Simulation summary

Task: estimate the GGA-PBEsol result for Ba2CuAuO4 (P4/mmm, tetragonal) (-1% biaxial strain in the (100) plane) (remark: without LO-TO splitting).
Answer: highest optical phonon frequency at Γ 605 cm⁻¹

Task: estimate the GGA-PBEsol result for PtAuNi2Si2 (P3m1).
Answer: mean atomic volume 14 Å³ per atom

Q: What does GGA-PBEsol give for FrCsPb2F6 (Fm-3m) (-1.6% biaxial strain in the (111) plane)?
A: The strain energy per atom is 1.725 meV/atom and the average in-plane normal stress (+ tensile, − compressive) is -0.752 GPa.

Task: estimate the r²SCAN result for TaNi5 (F-43m, cubic) (+1.2% uniaxial strain along [111]).
Answer: electronic DOS in a window of about ±0.2 eV centered on the Fermi energy 0.698 states/eV per atom, strain energy per atom 1.646 meV/atom and uniaxial stress (tension positive) 3.787 GPa

Task: estimate the r²SCAN result for MgV4AlC2 (P-6m2, hexagonal).
Answer: electronic DOS in a window of about ±0.2 eV centered on the Fermi energy 0.596 states/eV per atom

Task: estimate the GGA-PBEsol result for PNSe (I2_12_12_1, orthorhombic).
Answer: polycrystalline shear wave velocity 2.704 km s⁻¹ and elastic Debye temperature θD 329.9 K

Q: What does WC give for Fr2BaSrF6 (Fm-3m, cubic)?
A: The CBM effective mass is 0.41 m_0.

Task: estimate the r²SCAN result for CaAuP (Cmcm, orthorhombic).
Answer: mean atomic volume 21 Å³ per atom
In the lab, CaAuP (P63/mmc) shows a volume of 20.47 Å³/atom (diffraction).

Q: What does GGA-PBEsol give for Ga2Al2PAs3 (Fmm2, orthorhombic) (remark: doubtful)?
A: The ε(0) is 13.

Task: estimate the r²SCAN result for Ta2AgAl (I4/mmm, tetragonal).
Answer: electronic DOS in a window of about ±0.2 eV centered on the Fermi energy 0.570 states/eV per atom, direction-averaged Drude plasma frequency 5.502 eV, intraband plasma energy for polarisation parallel to the basal plane 6.207 eV, bulk resistivity × MFP, directional mean 11.05 10⁻¹⁶ Ω m², ρ0λ within the basal plane 9.170 10⁻¹⁶ Ω m² and ρλ product along [001] 18.73 10⁻¹⁶ Ω m²

Q: What does GGA-PBEsol give for CsCuC2 (P4_2/mmc, tetragonal) (+1.5% uniaxial strain along [110])?
A: The lowest zone-center optical phonon frequency (negative if imaginary) is 28.01 cm⁻¹, the average ε∞ is 3.785 and the directionally averaged long-wavelength refractive index is 1.946.

Task: estimate the r²SCAN result for NaCaP (F-43m).
Answer: lattice parameter a 6.762 angstrom, density 2.020 g/cm³ and mean nearest-neighbour distance 2.928 angstrom